At the r²SCAN+rVV10 level, SrPb2As2 in R-3m shows a density of 7.22 g/cm³, a cohesive energy of 3.54 eV/atom and a states at Fermi level of 0.003 per eV per atom.
At the HSE06, on the structure from r²SCAN, of the electrons alone, at long wavelengths level, BiTaOF6 in P2_1 shows a birefringence in HSE06 of 0.174 and a refractive index in HSE06 of 1.643.
According to DFT (r2SCAN), CaMgTi2O6 in P42mc has a calculated least direct gap of 3.07 eV.
According to DFT (r2SCAN), PdBeSi in F-43m has a width of the clear window above the lowest plasmon of 0.00 eV, a width of the hyperbolic range of photon energy of 0.00 eV, a chroma C* of 12, a lightness L* of 96, a redness a* of -3 and a yellowness b* of 12.
According to DFT-PBE, PtCu3 in Pm-3m (compare: elements) has a volume in PBE of 12.95 Å³ per atom and a formation energy in PBE of -0.136 eV per atom. Experiment gives it a formation enthalpy of -43.2 kJ/mol.
At the rev-vdW-DF2 level, Y2SiI2 in R-3m shows an energy of formation of -1.21 eV per atom.
At the r²SCAN+rVV10 level, Y2Tl3O2 in I4/mmm shows a net moment of 0.00 μB per atom.
According to strained cells' stresses (r²SCAN+rVV10), SnS2 in Pc (temperature: 300, carriers: holes, doping: 19) has a longitudinal modulus, as AMSET was given it of 53 GPa.
According to r²SCAN+rVV10, K3Sr2As3 in I-42m has a volume of 31.8 Å³ per atom.
At the PBE, for the best-conducting or the mean polarisation level, Sr2Mg3Ag in R-3m (wavelength: 300, thickness: 10) shows an energy of the lowest plasmon for the best-conducting or the mean polarisation of 8.55 eV.
According to TASK, chalcopyrite CuGaTe2 in I-42d has a calculated band gap of 1.11 eV. Measurements on it find a band gap of 1.23 eV (chalcopyrite).
According to DFT (r2SCAN), SrMoO4 in I4_1/amd has a density of 4.09 g/cm³, an energy above competing phases of 39 meV/atom and a cohesive energy of 5.86 eV/atom. In the lab, SrMoO4 (I41/a) shows a density of 4.662 g/cm³ (298 K).
According to r²SCAN+rVV10, RaGe2Br6 in Cmmm has a calculated Kane energy of the transition across the least direct gap of 4.06 eV and a calculated height of the onset of absorption above the band gap of 0.13 eV.
At the DFT (r2SCAN) level, CsKAu2 in Fm-3m shows a net moment of 0.00 μB per atom.
According to r²SCAN+rVV10, InAl3Sb4 in I-42m has a volume of 30.4 Å³ per atom.
According to derived from strained cells' stresses (r²SCAN+rVV10), Cs3Ag3Sb2 in R-3m (temperature: 600, carriers: holes, doping: 19) has a speed of longitudinal sound of 2.3 km/s.